Computed values

Compound  Symmetry  System  Method  Remark  Calculated band gap Eg [eV]  experiment
Ag1 Be1 Na1 Se4 Si1  No. 82  under uniaxial strain of -2.4% in the [110] direction, other dimensions fixed  RS-DDH  -  2.85  -
B1 Ga1 P2  No. 160  -  DFT-LDA  -  0.22  -
Ba2VO4  I4/mmm  -  HSE06 hybrid DFT  -  2.16  -
Mg2 Nb1 O6 Y1  No. 146  -  HSE06 hybrid DFT  -  5.41  -
ordered LiCl0.75Br0.25  No. 221  under biaxial strain of +2.4% in the (001) plane, other dimensions fixed  GGA-PBEsol  -  5.66  -
CaZn2GeSi  I-4m2  -  GGA-PBEsol  -  0.00  -
MgSnP2O8  C2/m  -  MGGAC  -  4.30  -
C1 Sn1 Ti2  No. 160  -  HSE12s  -  0.00  -
Br3 Cs2 F1 Hg1  No. 71  -  HSE06 hybrid DFT  -  2.40  -
Ag1 Ba2 Li3 Y2  No. 107  -  r2SCAN+SOC  -  0.00  -
SrGaB2O6  R-3  -  GGA-PBEsol  -  0.00  -
C5 Sn4  No. 87  -  DFT-LDA  -  0.00  -
CdHgSTe  Cm  +1.2% shear strain between [010] and [001]  HSE12  -  0.91  -
SnZrGe2O7  C2  -  r2SCAN meta-GGA  -  3.34  -
Cu1 O1  No. 88  -  GGA-PBEsol  -  0.00  -
Cu1 Pt2 Zn1  No. 47  -  HSE06 hybrid DFT  -  0.00  -
HfS2  R-3m  +1% uniaxial strain along [0001], other dimensions held  HSE06+D3  -  1.87  unstrained HfS2 (1T layered, P-3m1): band gap = 2.0 eV
In1 Ru2 Ta1  No. 225  -  DFT-LDA  -  0.00  -
Tl2ICl  Amm2  -  RS-DDH  -  2.56  -
Au1 Hf1 Mg2  No. 216  -  HSE06 hybrid DFT  -  0.00  -
Al1 Fe4 Pb2 V1  No. 166  -  HSE06 hybrid DFT  -  0.85  -
Ag2 Mg1 S2 Se2 Si1  No. 7  -  WC  -  1.20  -
TaNbP2  Pmm2  -1.5% biaxial strain in the (010) plane  HSE06 hybrid DFT  -  0.00  -
Cu2InAlO4  C2/m  -  HSE06 hybrid DFT  -  2.36  -
Ag2 Cs2 Hf1 S2 Se2  No. 5  -  HSE06 hybrid DFT  -  2.82  -
In1 Nb1 O4  No. 216  using the YNbO4 cell parameters  DD-RSH-CAM  -  8.49  -
Cu3 Ge1 In2  No. 191  -  HSE06 hybrid DFT  -  0.00  -
Ag1 La1 Li2 P2  No. 164  -  DFT-LDA  doubtful: the gap is so narrow that the bands may be crossed or inverted  0.14  -
Ba2 In1 O6 Ru1  No. 225  (111) plane strained biaxially by +1.5%  HSE06 hybrid DFT  not the ground state  2.41  -
TaNb2SiC4  P3m1  at 4.5 GPa  HSE06 hybrid DFT  -  0.00  -
CsNaLiTaS4  I-4  at 4 GPa  HSE06 hybrid DFT  -  3.53  -
InGa2AlAs4  P-4m2  -  HSE06 hybrid DFT  -  1.27  -